Simulation summary

| formula | space group | case | theory | remark | result | measured |
|---|---|---|---|---|---|---|
| CdPbZr6 | P4/nmm | 2 + 2 superlattice | PBEsol | - | volume 21.7 Å³/atom | - |
| Hf2Ti3Rh | R-3m | - | SevenNet-0 (machine-learned potential) | - | energy of formation -0.34 eV/atom | - |
| NiPtAl4 | Pmmn | periodic 2/2 multilayer | SCAN | - | density of states within about 0.4 eV of the Fermi level 0.395 states/eV per atom | - |
| NbFeNi2 | P4/mmm | - | LDA | - | density of states within about 0.4 eV of the Fermi level 0.954 states/eV per atom; spin polarisation near the Fermi level -17.49 %; largest spin moment on one atom 0.360 μB; magnetocrystalline anisotropy (positive for an easy axis) 0.003 meV/atom; magnetocrystalline anisotropy per volume (positive for an easy axis) 0.037 MJ/m³; orbital moment of the most magnetic element 0.020 μB | - |
| Ge2SeTe | Pm | - | PBEsol | doubtful: it includes the strain energy of another functional's geometry | energy of formation -0.10 eV/atom | - |
| Pd2NiPtSi2 | P21/m | periodic 4/4 multilayer | r2SCAN+rVV10 | - | energy of formation -0.65 eV/atom | - |
| Heusler Co2MnSi | Fm-3m | - | r²SCAN | - | net moment 1.25 μB/atom | saturation moment per atom = 1.27 μB |
| fluorite-type SnO2 | Fm-3m | - | LAK | - | volume 11.0 Å³/atom | SnO2 (P42/mnm): volume = 11.92 Å³/atom (diffraction) |
| Hf4Co2NiPd | Pmm2 | periodic 2/2 multilayer | r²SCAN | - | density of states within about 0.4 eV of the Fermi level 0.700 states/eV per atom | - |
| Nb6GaPt | Pm-3 | - | r²SCAN | - | computed band gap 0.00 eV | - |
| Ta2WFe | P4/mmm | - | HSE06 | - | computed band gap 0.00 eV | - |
| CdSiN2 | I-42d | - | r²SCAN | - | hole mass (harmonic mean over directions) 1.032 m_e | - |